Calculated properties

DFT-PBEsol predicts that substitutional Zn on the Pd site (Zn$_{Pd}$) (site 2 of 7) in Pt$_{3}$Pd$_{13}$ (Amm2) (1 in 26) has an electronic density of states near the Fermi level (within about 0.4 eV) of 1.527 states/eV per atom.

r²SCAN+SOC predicts that the (1 1 0) facet of Sc$_{4}$Rh$_{3}$Cu (P4/mmm) (9.0 Å film) has a work function φ of 3.9 eV.

WC predicts that the (0 1 0) facet of TiMo (Pmmn) (14.1 Å film) has a work function φ of 2.9 eV.

DFT-HSE06 gives an oxygen substitutional on sulfur (O_S) in Cd3SSeTe (P6_3mc, No. 186) (on 1 of 6 sublattice sites) a substitutional energy of 0.3 eV.

vdW-DF3-opt2 predicts that the (10$\bar{1}$0) facet of Y$_{2}$ZrN$_{3}$ (P$\bar{3}$m1) (8.7 Å film) has a calculated E$_{gap}$ of 0.0 eV.

DFT (LDA) gives the (1 1 0) facet of Fe$_{2}$Ir$_{5}$Ni$_{2}$ (C2/m) (10.6 Å film) (remark: not the ground state) an electronic density of states near the Fermi level (within about 0.2 eV) of 1.503 states/eV per atom, a spin polarization ratio near the Fermi energy of -0.16 % and a maximum site-projected spin moment of 2.680 μB.

DFT (LDA) gives the (1 0 0) facet of MoCoNi$_{2}$Si$_{5}$ (Imm2) (3.8 Å film) a calculated E$_{gap}$ of 0.0 eV.

rMS-RPBEl predicts that TaNbMo$_{2}$ (P4/mmm) has a calculated E$_{gap}$ of 0.0 eV.

DFT-HSE06 gives Sn substituting for In in TiAgZnIn (P4mm) (1 in 8) a substitutional energy of 0.1 eV.

DFT-PBEsol predicts that the (1 1 0) facet of Ti$_{2}$Mo$_{2}$Ru (I4/mmm) (6.5 Å film) has a surface energy γ of 2.9 J/m².

PET-OMat-S (machine-learned potential) predicts that Mn$_{3}$Au$_{4}$ (I4/mmm) (remark: not the ground state) has an elastic stiffness c44 of 58.81 GPa and a Poisson's ratio (Voigt–Reuss–Hill average) of 0.389.

PBEsol+D3(BJ) predicts that MgGaAlSeS$_{2}$Te (P1) (remark: doubtful) has an electron effective mass of 0.30 m_e.

DFT-r2SCAN gives Li2HgHF6 (C2/m) a unit-cell edge length a of 5.583 Å, a unit-cell parameter b of 8.557 Å, a c-axis lattice parameter of 4.503 Å, a calculated density of 5.116 g/cm³, an average nearest-neighbour interatomic distance of 1.736 Å and a cell angle beta (conventional cell) of 96.10 degrees.

rVV10 predicts that I substituting for Te in tetradymite-type Bi2Te2Se (R-3m) (1 in 14) has a calculated E$_{gap}$ (HOMO-LUMO) of 0.000 eV.

B1WC predicts that a neutral Ge vacancy (V$_{Ge}$) in hafnium germanate (HfGeO$_{4}$) (P4/nbm) (48-atom cell) (remark: doubtful: a hybrid seldom loses a moment, so this one has probably kept a false state from its start) has a calculated largest gap near E$_{F}$ of 4.446 eV, a calculated E$_{gap}$ (HOMO-LUMO) of 1.087 eV, a total spin magnetic moment of the cell of 0.000 μB and a maximum site-projected spin moment of 0.000 μB.

DFT-HSE06 predicts that a neutral C interstitial in BaIr (P63/mmc) (32-atom cell) (remark: doubtful) has an electronic density of states near the Fermi level (within about 0.4 eV) of 0.383 states/eV per atom.

MS0 predicts that the (1 0 1) facet of KRh$_{2}$As$_{2}$ (I4/mmm) (11.4 Å film) (remark: doubtful: it includes the strain energy of another functional's geometry) has a surface energy γ of 1.0 J/m².

DFT (LDA) gives LaAgMoWO$_{8}$ (I$\bar{4}$) a directionally averaged hole effective mass (harmonic mean) of 5.725 m_e.

HISS+SOC predicts that the (0 1 0) facet of Hg$_{3}$ZnS$_{4}$ (Cm) (6.1 Å film) has a calculated E$_{gap}$ of 2.4 eV.

DFT-PBEsol gives substitutional Sn on the As site (Sn$_{As}$) in chalcopyrite magnesium silicon arsenide (I$\bar{4}$2d) (1 in 32) a total spin magnetic moment of the cell of 1 μB and a maximum site-projected spin moment of 0.174 μB.

r²SCAN0 predicts that CsRbTe (F$\bar{4}$3m) has a calculated largest gap near E$_{F}$ of 3.406 eV and a calculated E$_{gap}$ (HOMO-LUMO) of 3.406 eV.

DFT-PBEsol predicts that a neutral Rh vacancy (V$_{Rh}$) in IrRh$_{2}$CoO$_{8}$ (Cmmm) (24-atom cell, from the pure elements) has a ΔE$_{f}$ of 4.4 eV.

MS-PBEl gives NiAg$_{2}$Cu$_{2}$Al$_{5}$ (Cm) (remark: doubtful: it includes the strain energy of another functional's geometry) a formation energy from the elements of -0.3 eV/atom.

DFT-r2SCAN predicts that PtPd$_{3}$Al$_{3}$Si (R3) has a unit-cell edge length a of 6.923 Å and a c-axis lattice parameter of 8.251 Å.

HSE06+D3(BJ) predicts that a two-dimensional (2D) nanosheet of Ag$_{2}$TeCl$_{6}$ (R$\bar{3}$) (2 layers) has an electron effective mass of 0.95 m_e.

PBEsol+D3(BJ) gives lanthanum orthoantimonate (LaSbO$_{4}$) (C2/c) (remark: doubtful: it includes the strain energy of another functional's geometry) a formation energy from the elements of -2.5 eV/atom.

DFT-HSE06 gives the (1 0 0) facet of CsAgBr$_{2}$ (P4/nmm) (10.4 Å film) a surface energy γ of 0.1 J/m².

HSE06+D3 gives a two-dimensional (2D) nanosheet of Bi$_{2}$Se$_{2}$Te (R3m) (1 layer) a calculated E$_{gap}$ of 1.4 eV. In experiments on bulk Bi2Se2Te (alloy, R-3m), the band gap is 0.25 eV (ARPES at 10-80 K).

PET-OMat-S (machine-learned potential) gives Pd$_{4}$Ge$_{4}$Se$_{3}$S (P1) a formation energy from the elements of -0.4 eV/atom.

DFT-r2SCAN predicts that Hf$_{4}$CuZn (P4/mmm) has an electronic density of states near the Fermi level (within about 0.2 eV) of 0.581 states/eV per atom.

DFT (LDA) predicts that the (1 0 0) facet of Ru$_{3}$Ir (Pmmn) (8.5 Å film) has an electronic density of states near the Fermi level (within about 0.2 eV) of 1.139 states/eV per atom.

SCAN+rVV10 gives substitutional Cl on the Se site (Cl$_{Se}$) (site 2 of 3) in ZrMoSe$_{3}$Te (P3m1) (1 in 12) an electronic density of states near the Fermi level (within about 0.4 eV) of 0.498 states/eV per atom.